CaF2 in Fm-3m was studied in optB88-vdW, where its calculated minimum direct band gap equals 7.469 eV. Experimentally, CaF2 (Fm-3m) has a smallest direct gap of 12.1 eV (far-UV reflectance).
NaTlO₂ in R3̄m, rhombohedral (at 3 GPa) was studied in PBEsol, where its electron band mass equals 0.23 m0.
Within GW (G0W0 from PBE), hexagonal H₂CdO₂ (-2.4% biaxial strain in the (0001) plane) is found to have a calculated bandgap energy of 3.5 eV. In experiments on H2CdO2 (P-3m1), the band gap is 4.45 eV (nanostructure, 40 nm, optical absorption).
CsZnCl₃ in Pm3̄m, cubic was studied in WC, where its harmonic average of the effective mass of holes over crystal directions equals 1.207 m0.
Within LDA, B1 LiCl is found to have a Voigt–Reuss–Hill shear modulus of 27.64 GPa, a Hill Young's modulus E_H of 67.74 GPa, a C11 of 76.89 GPa, a C12 of 23.20 GPa, a C44 of 28.18 GPa and a Poisson's ratio (Hill) of 0.225. Experimentally, it has a shear modulus of 19.23 GPa (NaCl structure, polycrystal, 298 K, Voigt-Reuss-Hill average of single-crystal constants, from single-crystal elastic constants), a Young's modulus of 47.97 GPa (NaCl structure, polycrystal, 298 K, Voigt-Reuss-Hill average of single-crystal constants, from single-crystal elastic constants), a C11 of 49.4 GPa (rock-salt, single crystal, 298 K), a C12 of 22.8 GPa (rock-salt, single crystal, 298 K), a C44 of 24.6 GPa (single crystal, 300 K) and a Poisson's ratio of 0.248 (rock salt, 295 K, Hill average of measured single-crystal constants, ultrasonic pulse).
Within EAM (force field), Au in Fm-3m (-1% biaxial strain in the (001) plane) is found to have an atomic volume of 17 Å³ per atom. Experiment gives unstrained Au (Fm-3m) a volume of 16.96 Å³/atom (diffraction).
alpha-B in R3̄m, rhombohedral was studied in r2SCAN+rVV10, where its atomic volume equals 7 Å³ per atom. Experimentally, it has a volume of 7.32 Å³/atom (diffraction).
rock-salt PbSe in Fm-3m was studied in WC, where its calculated bandgap energy equals 0.3 eV. When it is measured, the band gap is 0.26 eV (295 K, optical absorption edge).
Within PBEsol, MgGeO₃ ilmenite (at 4 GPa) is found to have a C13 of 101.1 GPa, a C33 of 311.4 GPa, a C44 of 93.71 GPa, a Poisson's ratio (Hill) of 0.272, a longitudinal sound speed in the polycrystalline material of 8.178 km/s and a v_t (polycrystal) of 4.578 km/s. When MgGeO3 (ilmenite structure, R-3) at ambient pressure is measured, the longitudinal speed of sound is 7.97 km/s (polycrystal) and the transverse speed of sound is 4.21 km/s (polycrystal).
Within r2SCAN, soda niter (NaNO₃) (at 2.5 GPa) is found to have an atomic volume of 11 Å³ per atom. Measurements on NaNO3 (R-3c) at ambient pressure find a volume of 12.50 Å³/atom (diffraction).
Within PBEsol, Li₃Au in Fm3̄m, cubic (-3% uniaxial strain along [001]) is found to have a calculated bandgap energy of 0.0 eV.
Within PBEsol, IrO2 in P42/mnm (+2.4% biaxial strain in the (001) plane) is found to have an intrinsic resistivity at 300 K of 9 uOhm cm. When unstrained IrO2 (rutile, P42/mnm) is measured, the resistivity is 35 μΩ cm (bulk).
zinc-blende ZnS in F-43m (+1% uniaxial strain along [111], other dimensions held) was studied in Stillinger-Weber (force field), where its strain energy equals 0.638 meV atom⁻¹ and its uniaxial stress σ (positive in tension) equals 1.057 GPa.
In2AlAs3 in P-3m1 was studied in PBEsol, where its density of states within about 0.2 eV of the Fermi energy equals 0.498 states/eV per atom, its Voigt–Reuss–Hill shear modulus equals 24.44 GPa, its Hill Young's modulus E_H equals 66.23 GPa, its C11 equals 109.2 GPa, its C12 equals 55.16 GPa and its C13 equals 64.83 GPa.
Within PBE, SbBN₂ in P4̄m2, tetragonal (on the lattice of AlBN2) is found to have a density of states within about 0.2 eV of the Fermi energy of 0.374 states/eV per atom and an average Fermi velocity of 3.991 10⁵ m/s.
Heusler ScCu2Ga in Fm-3m was studied in PET-OMAD-S (machine-learned potential), where its atomic volume equals 14 Å³ per atom. In the lab, it shows a volume of 14.59 Å³/atom (diffraction).
C54 TiSi₂ in Fddd, orthorhombic (at 12 GPa) was studied in PBEsol, where its elastic-constant Debye temperature T_D equals 786.4 K. When TiSi2 (Fddd) at ambient pressure is measured, the Debye temperature is 727 K (single crystal, from elastic constants, Hill average of Nakamura's measured single-crystal elastic constants).
Within PBEsol, CaMgO₂ in P4/mmm, tetragonal is found to have a calculated bandgap energy of 3.3 eV.
B1 MgSe was studied in PBEsol, where its Voigt–Reuss–Hill shear modulus equals 44.53 GPa, its Hill Young's modulus E_H equals 108.9 GPa, its C11 equals 127.8 GPa, its C12 equals 34.30 GPa and its C44 equals 43.11 GPa.
Within HSE06@PBE, zinc-blende ZnO (-2% biaxial strain in the (111) plane) is found to have a calculated bandgap energy of 2.5 eV. Measurements on unstrained ZnO (zinc blende, F-43m) find a band gap of 3.27 eV.
antifluorite Rb₂Se in Fm3̄m, cubic (+2.4% biaxial strain in the (001) plane, other dimensions held) was studied in PBEsol, where its strain energy equals 5.150 meV atom⁻¹ and its mean in-plane stress (negative in compression) equals 0.797 GPa.
Rb₃AgBr₄ in Pm3̄m, cubic was studied in PET-OMAD-S (machine-learned potential) (remark: doubtful: the cell and its end members may not have kept one structure), where its ΔH_mix relative to RbBr (Fm3̄m) and AgBr (Fm3̄m) equals 119.8 meV atom⁻¹.
Li₂O in Fm3̄m, cubic was studied in HSE06@PBE, where its calculated bandgap energy equals 6.7 eV. Measurements on Li2O (Fm-3m) find an optical gap of 6.6 eV (optical absorption).
TaNbMo in I4mm, tetragonal (on the lattice of TaWMo) was studied in PBEsol, where its in-plane ρ_0 × λ (⊥ c) equals 5.362 10⁻¹⁶ Ω m² and its c-axis resistivity–mean free path product equals 7.701 10⁻¹⁶ Ω m².